Q: What does PBE give for double perovskite Ca2AlTaO6 (remark: of the electrons alone, at long wavelengths)?
A: The optical refractive index is 2.07 and the Δn is 0.0167.

Task: estimate the HSE06+D3 result for CdCl2-type NiI2 (space group R-3m) (remark: of the electrons alone, at long wavelengths).
Answer: optical refractive index 2.43 and Δn 0.272

Task: estimate the r²SCAN with independent particles and r²SCAN's gap, at long wavelengths result for alpha-BiB3O6 (space group C2) (on the r2SCAN structure).
Answer: optical refractive index 1.86 and Δn 0.127
As measured, it has a refractive index of 1.917 (single crystal, at 1064 nm, greatest principal value, 298 K).

Q: What does PBE give for Li2TiGeO5 (space group P4/nmm) (remark: of the electrons alone, at long wavelengths)?
A: The optical refractive index is 1.92 and the Δn is 0.109.

Task: estimate the RPBE result for chalcopyrite ZnSiAs2 (space group I-42d) (remark: of the electrons alone, at long wavelengths).
Answer: optical refractive index 3.62 and Δn 0.0581
Experiment gives it a refractive index of 3.19 (chalcopyrite, at 10600 nm).

Q: What does PBE0 give for cubic BP (remark: of the electrons alone, at long wavelengths)?
A: The optical refractive index is 2.87 and the Δn is 0.000.
Experiment gives BP (F-43m) a refractive index of 3.1 (zincblende, 300 K).

Q: What does r²SCAN with independent particles and HSE06's gap, at 589 nm give for BiTaO4 (space group Pnna) (on the r2SCAN structure)?
A: The optical refractive index is 2.29 and the Δn is 0.0375.

Task: estimate the HSE06 result for zircon-type ZrSiO4 (r2SCAN-optimized structure) (remark: on the structure from r²SCAN, of the electrons alone, at long wavelengths).
Answer: optical refractive index 1.92 and Δn 0.0543
In the lab, it shows a refractive index of 1.95 (zircon, at 589 nm) and a size of the birefringence of 0.055 (zircon, at 589 nm).

Q: What does r²SCAN+rVV10 with independent particles and G0W0's gap, at 589 nm give for rock-salt SrS (geometry from r2SCAN plus rVV10 nonlocal correlation)?
A: The optical refractive index is 2.03 and the Δn is 0.000.
Experimentally, it has a refractive index of 2.107 (at 589 nm, tabulated sodium D-line value).

Task: estimate the revPBE result for orthorhombic CuGeO3 (space group Pmma) (remark: it relaxed far from the starting structure; of the electrons alone, at long wavelengths).
Answer: optical refractive index 2.01 and Δn 0.962

Q: What does r²SCAN+D3 give for 3C-SiC (remark: of the electrons alone, at long wavelengths)?
A: The optical refractive index is 2.55 and the Δn is 0.000.
As measured, SiC (F-43m) has a refractive index of 2.64 (β (zincblende)). As measured, SiC (α (4H or 6H)) has a size of the birefringence of 0.043 (single crystal, at 589 nm).

Q: What does HSE06 give for orthorhombic perovskite TmFeO3 (geometry optimized at the r²SCAN-D4 level) (remark: on the structure from r²SCAN+D4, of the electrons alone, at long wavelengths)?
A: The optical refractive index is 2.22 and the Δn is 0.0599.

Q: What does HSE06+D3 give for trirutile ZnTa2O6 (remark: of the electrons alone, at long wavelengths)?
A: The optical refractive index is 2.16 and the Δn is 0.0769.

Q: What does HSE06+D3 give for zinc-blende GaSb (space group F-43m) (remark: of the electrons alone, at long wavelengths)?
A: The optical refractive index is 3.63 and the Δn is 0.000.
When it is measured, the refractive index is 3.8 (optical region).

Q: What does HSE06+D3 give for powellite (CaMoO4) (remark: of the electrons alone, at long wavelengths)?
A: The optical refractive index is 1.89 and the Δn is 0.00224.
As measured, CaMoO4 (I41/a) has a refractive index of 1.974 (powellite, tetragonal, at 589 nm) and a size of the birefringence of 0.011 (powellite, at 589 nm).

Task: estimate the r²SCAN0 result for Zn2Te3O8 (space group C2/c) (remark: of the electrons alone, at long wavelengths).
Answer: optical refractive index 1.91 and Δn 0.213

Q: What does PBE+U give for kotoite-type Ni3(BO3)2 (remark: of the electrons alone, at long wavelengths)?
A: The optical refractive index is 1.97 and the Δn is 0.0560.

Q: What does r²SCAN with independent particles and G0W0's gap, at long wavelengths give for B1 SrO (r2SCAN-optimized structure)?
A: The optical refractive index is 1.78 and the Δn is 0.000.
As measured, it has a refractive index of 1.871 (at 589 nm).

Task: estimate the HSE06+D3 result for spinel CdCr2Se4 (remark: D3 may have made this false; of the electrons alone, at long wavelengths).
Answer: optical refractive index 2.95 and Δn 0.000
Experiment gives CdCr2Se4 (Fd-3m) a refractive index of 3.02 (spinel, 298 K).

Q: What does BLYP give for PbO (lead oxide) (space group P4/nmm) (remark: it relaxed far from the starting structure; of the electrons alone, at long wavelengths)?
A: The optical refractive index is 1.62 and the Δn is 0.443.
Measurements on it find a refractive index of 2.66 (litharge, at 589 nm, anisotropic crystal) and a size of the birefringence of 0.13 (litharge, at 671 nm, ordinary minus extraordinary index, Li light).

Task: estimate the PBEsol result for galena (PbS) (geometry from r2SCAN plus rVV10 nonlocal correlation) (remark: on the structure from r²SCAN+rVV10, of the electrons alone, at long wavelengths).
Answer: optical refractive index 4.32 and Δn 0.000
In the lab, it shows a refractive index of 4.3 (at 632 nm, 298 K).

Task: estimate the HSEsol result for zinc-blende AlAs (space group F-43m) (remark: of the electrons alone, at long wavelengths).
Answer: optical refractive index 2.86 and Δn 0.000
In experiments on it, the refractive index is 2.97 (300 K).

Q: What does revPBE+D3 give for sanbornite (BaSi2O5) (remark: of the electrons alone, at long wavelengths)?
A: The optical refractive index is 1.66 and the Δn is 0.0333.
Experiment gives it a refractive index of 1.617 (sanbornite (β, orthorhombic), at 589 nm, single value for biaxial crystal).

Q: What does revPBE+D3 give for wurtzite ZnS (remark: of the electrons alone, at long wavelengths)?
A: The optical refractive index is 2.40 and the Δn is 0.0284.
Experiment gives ZnS (F-43m) a refractive index of 2.37 (at 589 nm). Experiment gives ZnS (wurtzite, P63mc) a size of the birefringence of 0.004 (single crystal, at 1400 nm).